Compound & Space group & Case & Theory & Remark & Result & measured \\
\hline
1T-ZrS2 & - & temperature: 600, bands: hse06, carriers: holes, doping: 19 & strained cells' stresses (r2SCAN+rVV10) & - & P-wave modulus (AMSET input) 72 GPa & - \\
Ni2GeSi & P21/m & - & r2SCAN, for the best-conducting or the mean polarisation & above a zero of ε1 at 1.21 eV that is too damped to count & lowest plasmon energy (best-conducting or mean polarization) 19.98 eV & - \\
Hf2SnC MAX phase & - & - & Ziman's formula (on r2SCAN's electron-phonon coupling, with PBEsol's spin-orbit correction) & - & relative increase in electron-phonon resistivity with temperature at room temperature in r²SCAN (spin-orbit correction included, if any) 0.379 % per K & - \\
Y2Fe3Al & R-3m & (01-15) surface plane & DFT-r2SCAN & - & vacuum work function 3.32 eV & - \\
HgZnTeS & R3m & (11-20) surface plane & r2SCAN+rVV10 & - & VBM depth below vacuum 5.57 eV & - \\
Ba3WN4 & Pbca & - & DFT-r2SCAN & - & phonon MFP at 50% of cumulative κL at room temperature from the Boltzmann transport equation with r2SCAN 34.4 nm; r2SCAN BTE 4ph share of heat-carrying phonon scattering at room temperature 7.8 % & - \\
cubic Tl2O3 & - & - & r2SCAN+rVV10 & - & bulk modulus K 135 GPa & bulk modulus 156 GPa (cubic bixbyite-type, 300 K, high-pressure angle-dispersive powder XRD) \\
ZnFe(CO3)2 & R-3 & - & r2SCAN+U & - & shear elastic modulus 50 GPa; E-modulus 133 GPa & - \\